Calculated properties

compound; space group; case; method; result; expt.
Co2B; I4/mcm; -; vdW-DF3-opt2; magnetization M 0.64 μB per atom; net moment = 0.54 μB/atom (at a low temperature, by magnetometry, on a single crystal)
chalcopyrite CuAlSe2; I-42d, #122; -; PBE+D3; "length of lattice vector a 5.570 angstrom; lattice parameter c 11.018 angstrom"; a = 5.617, c = 10.92 Å (chalcopyrite, 298 K)
sulvanite-type Cu3NbSe4; -; -; SCAN; enthalpy of formation -0.57 eV atom⁻¹; -
Mg7Si4O14(OH)2; C2, #5; -; r2SCAN meta-GGA; "shear modulus (isotropic average) 98.2 GPa; isotropic Young's modulus 242 GPa"; -
AlVTe2O8; P21/c, #14; -; r2SCAN meta-GGA; binding energy per atom relative to free atoms 4.93 eV atom⁻¹; -
K2EuSiSe5; P21/c; -; BEEF-vdW; "length of lattice vector a 11.910 angstrom; b-axis length 10.059 angstrom; lattice parameter c 9.086 angstrom; β 91.66 degrees"; -
rutile TiO2; -; -; r2SCAN meta-GGA; bulk modulus B0 235 GPa; bulk modulus = 215.5 GPa (rutile, adiabatic, ultrasonic)
OsGe2; C2/m, #12; -; r2SCAN meta-GGA; enthalpy of formation -0.06 eV atom⁻¹; -
KBO2; R-3c, #167; -; r2SCAN+D3; "length of lattice vector a 12.723 angstrom; lattice parameter c 7.108 angstrom"; a = 12.79, c = 7.33 Å
BiVO2(SeO3)2; P21/c; -; DFT (PBEsol); "length of lattice vector a 6.800 angstrom; b-axis length 7.123 angstrom; lattice parameter c 27.094 angstrom; β 90.50 degrees"; -
BiTeI; P3m1, #156; using the r2SCAN-rVV10 relaxed structure; G0W0 from HSE06; calculated smallest valence-to-conduction band separation at the same k-point 1.97 eV; BiTeI (P-3m1): band gap = 0.38 eV
Mg3Al2Si3O12 garnet; -; -; r2SCANh; length of lattice vector a 11.420 angstrom; a = 11.454 Å (garnet, synthetic, anhydrous)